Simulation summary

When In(NO$_3$)$_3$ [R$\bar{3}$c] is calculated with hybrid DFT (HSE06), the net magnetic moment is 0.00 μB/atom.
We ran DFT (r2SCAN) on Fe$_9$Si(11$\bar{2}$6) surface [R$\bar{3}$m] and found that its work function is 3.98 eV.
When Co$_3$B(011) surface [Cmcm] is calculated with DFT (r2SCAN), the work function is 4.91 eV.
When Bi2Fe2O5 [Pna21] is calculated with r2SCAN+U+rVV10, the density is 8.06 g/cm³ and the energy above competing phases is 126 meV/atom.
When CrAgGe$_2$ [P2$_1$] is calculated with DFT (r2SCAN), the largest atomic moment is 3.13 μB, the magnetisation is 0.00 T, the size of the spin polarisation at Fermi level is 0.00 % and the lead of parallel spins over the best other order is -62 meV per magnetic atom.
We ran r2SCAN+U on ZnSc$_2$CrO$_6$ [C2/c] and found that its computed least direct gap is 0.95 eV.
We ran DFT (r2SCAN) on ScHfMn$_3$Co [Cm] and found that its formation energy is -0.18 eV/atom.
We ran r2SCAN+rVV10 on Bi$_3$InTe$_6$ [Pm] and found that its density is 7.10 g/cm³, its energy above competing phases is 14 meV/atom and its cohesive energy is 2.82 eV/atom.
We ran r2SCAN+U on NiVF4 [Pmna] and found that its computed band gap is 0.15 eV.
We ran hybrid DFT (HSE06) on TeO$_2$ [Pbcn] and found that its computed least direct gap is 4.22 eV. In experiments on TeO2 (alpha-TeO2 (paratellurite), P41212), the smallest direct gap is 3.79 eV (powder, diffuse reflectance spectroscopy).
We ran r2SCAN+rVV10 on Ni$_2$SiTe$_4$ [R$\bar{3}$m] and found that its volume is 21.9 Å³/atom.
We ran DFT (r2SCAN) on Sr$_2$NiRh$_2$ [P$\bar{3}$m1] and found that its formation energy is -0.13 eV/atom.
When MnIr$_2$O$_5$ [C2/c] is calculated with r2SCAN+U, the volume is 11.1 Å³/atom.
When hexagonal Ba₃MnAsF₅ [#186] is calculated with r2SCAN+U, the largest atomic moment is 4.06 μB, the magnetisation is 0.00 T and the lead of parallel spins over the best other order is -35 meV per magnetic atom.
We ran DFT (r2SCAN) on NiTi6N7 [I4/mmm] and found that its net magnetic moment is 0.00 μB/atom.
We ran r2SCAN+U on CoIBr [I2$_1$2$_1$2$_1$] and found that its shear modulus is 6 GPa and its Young's modulus is 14 GPa.